Computed values

Compound & Symmetry & Functional & Result & experiment \\
\hline
NiK$_{2}$Cl$_{6}$ & P4/mmm & HSE06 & theoretical direct gap E$_{g}$^dir 3.85 eV & - \\
cubic NbKO$_{3}$ & - & HSE06 & theoretical direct gap E$_{g}$^dir 3.54 eV & - \\
IrTeI & P2$_{1}$/m & HSE06 & theoretical direct gap E$_{g}$^dir 1.57 eV; theoretical E$_{g}$^SOC 1.29 eV & - \\
ZnCu$_{2}$GeSe$_{4}$ & P-42c & HSE06 & theoretical direct gap E$_{g}$^dir 0.57 eV & ZnCu2GeSe4 (I-4): band gap = 1.38 eV (powder, diffuse reflectance) \\
K3AlH6 & P21/c & HSE06 & theoretical direct gap E$_{g}$^dir 4.09 eV & - \\
NiKCl$_{3}$ & Imma & r²SCANh & theoretical direct gap E$_{g}$^dir 3.33 eV; mass density 3.06 g/cm³ & - \\
Cs2VF6 & P63mc & r²SCAN+rVV10 & theoretical direct gap E$_{g}$^dir 0.86 eV & - \\
AlNi$_{2}$Zr$_{2}$Sb & R3m & r2SCAN & theoretical direct gap E$_{g}$^dir 0.55 eV & - \\
LuAlO3 & Pnma & HSE06 & theoretical direct gap E$_{g}$^dir 7.86 eV & - \\
TaOsRb$_{2}$O$_{6}$ & P6$_{3}$mc & r2SCAN & theoretical direct gap E$_{g}$^dir 1.26 eV & - \\
ordered BeBr$_{0.5}$Cl$_{1.5}$ & P2$_{1}$ & HSE06 & theoretical direct gap E$_{g}$^dir 7.28 eV; mass density 2.10 g/cm³; decomposition energy (negative if stable) 13 meV/atom & - \\
Au$_{5}$Li$_{3}$Na$_{8}$O$_{8}$ & Amm2 & r²SCANh & theoretical direct gap E$_{g}$^dir 3.06 eV; mass density 5.68 g/cm³ & - \\
MoF$_{3}$ & R-3c & r²SCAN+U & theoretical direct gap E$_{g}$^dir 4.43 eV & - \\
MoCrF$_{6}$ & Fm-3m & r2SCAN & theoretical direct gap E$_{g}$^dir 2.03 eV & - \\
TiMg$_{2}$O$_{4}$ & Pbam & HSE06 & theoretical direct gap E$_{g}$^dir 4.24 eV & - \\
Cr2Nb4O13 & C2/m & r²SCAN+U & theoretical direct gap E$_{g}$^dir 1.91 eV & - \\